Formula, Symmetry, System, Theory, Mean atomic volume [Å³ per atom], observed
rhombohedral Bi2Se3, R-3m, at 6 GPa, MACE-MPA-0+D3(BJ) (machine-learned potential), 25.6, Bi2Se3 (R-3m) at ambient pressure: volume = 28.38 Å³/atom (diffraction)
orthorhombic ordered Zr0.5Ti0.5Si, Pmc21, uniaxial strain ∥ [100]: -2%, CHGNet 0.3.0 (machine-learned potential), 16.5, -
VSiC2, P3m1, +1.6% biaxial strain in the (0001) plane, PET-OMAD-S (machine-learned potential), 11.1, -
wurtzite GaN, P63mc, biaxially strained by +1.2% in the (0001) plane, GFN1-xTB (tight binding), 13.2, unstrained GaN (P63mc): volume = 11.52 Å³/atom (diffraction)
tetragonal Si2Sn, I-4m2, biaxially strained by +0.8% in the (110) plane, r²SCAN, 24.9, -
Au4InSb, F-43m, -, RPBE, 21.9, -
rhombohedral Al2BaO6Zr, R32, -, PBEsol, 10.8, -
Fe3Ni2, P4/mmm, +0.75% biaxial strain in the (100) plane, EAM (force field), 11.6, -
Ni3Cu4, C2/m, +0.5% uniaxial strain along [010], MEAM (force field), 11.4, -
CuAu-type In0.5Ga0.5P, -, -, PET-MAD-S 1.6 (machine-learned potential), 22.9, -
orthorhombic ordered NiGe0.5Si0.5, Pmm2, uniaxial strain ∥ [100]: +1.6%, PBE, 12.6, -
hcp Au, P63/mmc, -, PBE, 18.2, volume = 17.77 Å³/atom (diffraction)